{"formula": "Br6Cs2GaSc", "sg": "Fm-3m", "xc": "HSE06", "calculated bandgap energy [eV]": 3.33}
{"formula": "Cd2LiMg", "sg": "Fm-3m", "xc": "r2SCAN", "mean atomic volume [Å3/atom]": 19.6}
{"formula": "CsNa2PS4", "sg": "I-42m", "xc": "r2SCAN", "E_form [eV atom⁻¹]": -1.09}
{"formula": "LiO3V", "sg": "R3c", "xc": "PBE", "E_form [eV atom⁻¹]": -2.30}
{"formula": "alpha-C2Th", "lab value": "density = 8.96 g/cm³ (monoclinic)", "xc": "vdW-DF3-opt2", "ρ_calc [g/cm3]": 9.23, "E_compound − E_competing phases [meV/atom]": -32, "total DOS at the Fermi energy [per eV per atom]": 0.38}
{"formula": "MoSc2Tc3", "sg": "P6_3/mmc", "xc": "r2SCAN", "ρ_calc [g/cm3]": 7.76, "E_compound − E_competing phases [meV/atom]": -7, "cohesive energy Ec [eV atom⁻¹]": 5.67, "total DOS at the Fermi energy [per eV per atom]": 0.71}
{"formula": "PdRhSi", "sg": "F-43m", "case": "wavelength: 633, thickness: 10", "xc": "PBEsol", "average 700–1350 nm optical absorption per particle volume for a small spherical nanoparticle in water [μm² per μm³]": 6.3, "average interband ε2 from 800 to 2500 nm": 16.4}
{"formula": "B12H3I9K2", "sg": "R3", "xc": "HSE06", "calculated min. direct gap [eV]": 3.82}
{"formula": "Br4I2KRb", "sg": "P2/m", "xc": "r²SCAN+rVV10", "low-frequency dielectric constant": 14.1}
{"formula": "GaSi2W5", "sg": "I4/mcm", "xc": "a learned potential, Reuss's bound at 300 K, on a structure that the potential relaxed and DFT didn't", "Reuss-averaged bulk modulus BR at 300 K (ML potential) [GPa]": 252.3}
{"formula": "Cd5Cl10S4Zr2", "sg": "P2", "xc": "r²SCAN+rVV10", "ρ_calc [g/cm3]": 3.70, "E_compound − E_competing phases [meV/atom]": 25, "cohesive energy Ec [eV atom⁻¹]": 3.61}
{"formula": "stibioclaudetite (AsO3Sb)", "xc": "HSE06+D3", "optical dielectric constant": 4.18, "lowest zone-center optical phonon frequency [cm^-1]": 38, "highest phonon frequency at Γ with the non-analytical term correction [cm^-1]": 846, "Δn (in-plane)": 0.127}
{"formula": "N3TaTi", "sg": "R3c", "xc": "HSE06", "calculated bandgap energy [eV]": 2.14}
{"formula": "BaPdSi", "sg": "P2_13", "xc": "r2SCAN", "RMS Fermi velocity vF,rms [10⁵ m/s]": 4.77}
{"formula": "F2Ti", "sg": "P-3m1", "case": "nonmagnetic calculation", "lab value": "F2Ti (phase not stated): density = 3.79 g/cm³ (powder, 298 K)", "xc": "r²SCAN+rVV10", "ρ_calc [g/cm3]": 4.23, "cohesive energy Ec [eV atom⁻¹]": 5.21, "total DOS at the Fermi energy [per eV per atom]": 0.281}
{"formula": "BaF6Te", "sg": "Fdd2", "lab value": "volume = 16.11 Å³/atom (diffraction)", "xc": "r2SCAN", "mean atomic volume [Å3/atom]": 16.1}
{"formula": "Au4Pd", "sg": "I4/m", "case": "element: Au", "xc": "PBEsol, harmonic", "lowest zone-centre optic phonon wavenumber calculated with PBEsol (negative when imaginary) [cm^-1]": 84, "PBEsol wavenumber of the highest mode at q = 0 with no LO-TO correction [cm^-1]": 157, "PBEsol frequency of the softest cell-doubling mode (negative values denote imaginary modes) [cm^-1]": 49, "PBEsol frequency of the most unstable phonon mode (negative, or 0 if no mode is unstable) [cm^-1]": 0, "upper edge of the PBEsol phonon spectrum [cm^-1]": 173, "PBEsol mean phonon frequency ⟨ω⟩ [cm^-1]": 105}
{"formula": "Li2Pt", "sg": "P6/mmm", "xc": "r2SCAN", "ρ_calc [g/cm3]": 8.68, "cohesive energy Ec [eV atom⁻¹]": 3.50, "total DOS at the Fermi energy [per eV per atom]": 0.219}
{"formula": "BaI4InK", "sg": "I2_12_12_1", "xc": "r²SCAN+rVV10", "calculated min. direct gap [eV]": 3.38}
{"formula": "Ta2WB2", "sg": "P4/mbm", "xc": "PBEsol, quasi-harmonic to first order", "αL (directional mean, 300 K, PBEsol) [10⁻⁶/K]": 4.8, "average linear thermal expansion coefficient from 300 to 1000 K calculated with PBEsol [10⁻⁶/K]": 5.7, "mode-averaged Grüneisen parameter at 300 K calculated with the PBEsol functional": 1.59}
{"formula": "NaO4Y", "sg": "Fddd", "xc": "HSE06", "mean atomic volume [Å3/atom]": 12.5}
{"formula": "Bi2CdHfO6", "sg": "R3", "xc": "HSE06", "calculated bandgap energy [eV]": 4.46}
{"formula": "CoNi3O4", "sg": "I4/mmm", "xc": "r²SCAN+U", "E_form [eV atom⁻¹]": -1.23}
{"formula": "GeHg2Se4", "sg": "I-4", "xc": "r²SCAN+rVV10", "Fröhlich αe": 0.45, "large electron polaron binding energy [meV]": 6.9, "Fröhlich hole–LO-phonon coupling constant α": 1.06, "Eb of the large hole polaron [meV]": 16.5, "static dielectric constant used in the polaron calculation": 17.2, "mode-averaged longitudinal polar-optical phonon energy [meV]": 15}
{"formula": "Fe2N", "sg": "P-3m1", "lab value": "Fe2N (phase not stated): formation enthalpy = -3.8 kJ/mol, or -0.0131 eV/atom (298 K)", "xc": "r2SCAN", "E_form [eV atom⁻¹]": -0.02}
{"formula": "BaZn2SnBi", "sg": "P4/nmm", "xc": "r²SCAN+rVV10", "magnetic moment per atom [μB/atom]": 0.00}
{"formula": "IrLu2Pd", "sg": "Fm-3m", "xc": "PBEsol", "electron-phonon resistivity at 300 K [μΩ·cm]": 5.9}
{"formula": "BCsOS", "sg": "R3m", "xc": "r²SCAN+rVV10", "mean atomic volume [Å3/atom]": 25.5}
{"formula": "Be12Mo", "sg": "I4/mmm", "xc": "r²SCAN, from the Fermi surface", "directionally averaged Drude plasma energy [eV]": 4.03}
{"formula": "As2Au2Ba", "sg": "I4/mmm", "xc": "r2SCAN", "width of the photon-energy interval showing hyperbolic behaviour [eV]": 0.00, "C*": 4, "perceptual lightness L*": 74, "a*": -4, "b* (yellowness/blueness)": 1, "plasma energy (minimum over polarisation directions) [eV]": 3.04}
{"formula": "AsNaS2", "sg": "P2_1/c", "xc": "r²SCAN+rVV10", "E_form [eV atom⁻¹]": -0.71}
{"formula": "BrCuIn2Te3", "sg": "P1", "xc": "HSE06", "calculated min. direct gap [eV]": 1.57}